PET-OMat-S (machine-learned potential) gives Sr<sub>5</sub>Si<sub>3</sub> (No. 140) ((001)-plane biaxial strain: +1.5%) an average volume per atom of 33.2 Å³/atom. In the lab, unstrained Sr5Si3 (I4/mcm) shows a volume of 32.17 Å³/atom (298 K, diffraction). SevenNet-0 (machine-learned potential) predicts that Ti<sub>2</sub>SrCaO<sub>6</sub> (No. 123) (P = 3 GPa) has an average volume per atom of 11.8 Å³/atom. revTPSS predicts that ordered In<sub>0.5</sub>Al<sub>0.5</sub>Sb (No. 156) has an average volume per atom of 32.1 Å³/atom. CHGNet 0.3.0 (machine-learned potential) gives SrCu2As2 (P-3m1) (+1.2% biaxial strain in the (0001) plane) an average volume per atom of 21.2 Å³/atom. DFT-PBE predicts that TiMoC<sub>2</sub> (No. 186) (P = 6 GPa) has an average volume per atom of 11.5 Å³/atom. DFT-PBEsol gives Nb<sub>2</sub>PbBaO<sub>6</sub> (No. 99) an average volume per atom of 13.4 Å³/atom. GFN1-xTB (tight binding) gives ordered In<sub>0.75</sub>Al<sub>0.25</sub>P (No. 160) ((0001)-plane biaxial strain: -1%) an average volume per atom of 24.8 Å³/atom. DFT-PBE gives Ni<sub>8</sub>TmP<sub>2</sub> (No. 12) an average volume per atom of 12.1 Å³/atom. DFT-PBE predicts that FeNi (No. 221) has an average volume per atom of 11.7 Å³/atom. In the lab, FeNi (P4/mmm) shows a volume of 11.49 Å³/atom (diffraction). PBE+D3(BJ) predicts that WSeTe (No. 187) ((0001)-plane biaxial strain: +1%) has an average volume per atom of 22.3 Å³/atom. DFT-r2SCAN gives AgK<sub>2</sub>F<sub>4</sub> (No. 139) ((110)-plane biaxial strain: +0.75%) an average volume per atom of 17.5 Å³/atom. In experiments on unstrained AgK2F4 (Cmce), the volume is 17.95 Å³/atom (200 K, diffraction). rev-vdW-DF2 gives W3TiS7Se (P3m1) an average volume per atom of 18.5 Å³/atom.